{"compound": "monoclinic Rb6Te2O3F2", "space_group": "Cm", "method": "r2SCAN with independent particles and HSE06's gap", "electronic permittivity by independent particles": 3.16, "Abbe number": 14.1, "spread of the onset of absorption between polarisations [eV]": 0.18, "limiting solar efficiency of a film 500 nm thick [%]": 1.9, "absorption coefficient at 589 nm [per μm]": 0.00}
{"compound": "BaN", "space_group": "C2/m", "method": "r2SCAN+D3", "largest atomic moment [μB]": 0.24, "magnetisation [T]": 0.00, "lead of parallel spins over the best other order [meV per magnetic atom]": -53}
{"compound": "KNO", "space_group": "P21/c", "method": "r²SCAN", "static permittivity": 6.0}
{"compound": "rhombohedral LuRbO2", "space_group": "R-3m", "method": "r²SCAN", "electronic permittivity by r2SCAN": 3.54}
{"compound": "CdSnI4", "space_group": "R-3m", "method": "r²SCAN", "density-of-states mass of the electrons [mₑ]": 0.99, "electron mass in the lightest direction [mₑ]": 0.45, "electron mass in the heaviest direction [mₑ]": 0.59, "electrons' distance to the next band at their edge [eV]": 0.20, "density-of-states mass of the holes [mₑ]": 3.70, "hole mass in the lightest direction [mₑ]": 1.41}
{"compound": "CuSCN", "space_group": "P63mc", "measured": "CuSCN (rhombohedral beta-CuSCN, R3m): smallest direct gap = 3.84 eV (film, UV-vis absorption)", "method": "HSE", "calculated least direct gap [eV]": 3.66}
{"compound": "tetragonal In2Zn2La", "space_group": "I4/mmm", "system": "compare: elements", "method": "LDA", "volume in LDA [Å³ per atom]": 21.09, "formation energy in LDA [eV per atom]": -0.454}
{"compound": "Rb2Sn2O3", "space_group": "Pm-3m", "method": "r2SCAN+rVV10, averaged at 300 K", "mean hole mass [mₑ]": 0.56}
{"compound": "PdCuSn2", "space_group": "P-3m1", "method": "r²SCAN", "net moment [μB per atom]": 0.00}
{"compound": "monoclinic BiPb3LiO5", "space_group": "Cm", "method": "HSE", "remark": "without LO-TO splitting", "top optical phonon [cm⁻¹]": 672}
{"compound": "rhombohedral TaSeS", "space_group": "R3m", "method": "GGA-PBE", "energy of formation [eV per atom]": -0.94}
{"compound": "tetragonal MgCs2H4", "space_group": "I4/mmm", "method": "r2SCAN+rVV10", "change of the mean refractive index with pressure [10⁻³ per GPa]": 27.50, "largest stress-optic coefficient [per TPa]": 8.08, "largest acousto-optic figure of merit for longitudinal sound [10⁻¹⁵ s³/kg]": 19.2, "largest Brillouin figure n⁷p²/ρv [10⁻⁹ m² s/kg]": 224.8}